Computed values

With r2SCAN+rVV10, we obtain for rhombohedral NaRb2TlF6 in R-3 (remark: doubtful) a hole conductivity effective mass (directional harmonic mean) of 7.108 mₑ.
With PET-OMat-S+D3(BJ) (machine-learned potential), we obtain for monoclinic W2MoS6 in Cm (remark: without LO-TO splitting) an ω_max(Γ) of 439 cm⁻¹.
In experiments on PbWO4 (I41/a), the volume is 14.81 Å³/atom (290 K, diffraction). With r2SCAN, we obtain for scheelite-type PbWO4 a mean atomic volume of 15.1 Å³ per atom.
Calculations on TiSi6C7 in R3m with HISS+SOC yield a calculated minimum direct band gap of 2.601 eV.
Calculations on monoclinic ordered Cd0.5Hg0.5Te0.5Se0.5 in Cm with LDA yield a mean atomic volume of 30.6 Å³ per atom.
With PBEsol, we obtain for monoclinic HfVGe4 in C2/m a formation energy of -0.28 eV per atom.
Experimentally, unstrained AgInS2 (I-42d) has a band gap of 1.86 eV (300 K, polarized electroreflectance). With GAM, we obtain for chalcopyrite AgInS2 in I-42d (biaxial ε∥ = -3%, (001) plane) a calculated Eg of 0.97 eV.
With HSE12, we obtain for Cs2WO4 in I-42m (remark: doubtful) a hole conductivity effective mass (directional harmonic mean) of 6.723 mₑ.
Calculations on tetragonal Pt5Cd in P4/mmm with MS2 (remark: doubtful: it includes the strain energy of another functional's geometry) yield a formation energy of -0.08 eV per atom.
With HSE06, we obtain for tetragonal Ti4AgAl3 in I4/mmm a mean atomic volume of 16.2 Å³ per atom.
With PBEsol, we obtain for CaCuAgSi2 in I-4m2 a density of states within about 0.2 eV of the Fermi energy of 0.286 states/eV per atom, an arithmetic mean of the Voigt and Reuss shear moduli of 50.40 GPa, a Hill-averaged Young's modulus of 128.6 GPa, a second-order elastic constant C11 of 162.3 GPa, a second-order elastic constant C12 of 38.99 GPa and a second-order elastic constant C13 of 72.10 GPa.
Calculations on cubic TiTaNbIr in F-43m with r2SCAN+SOC yield a formation energy of -0.54 eV per atom.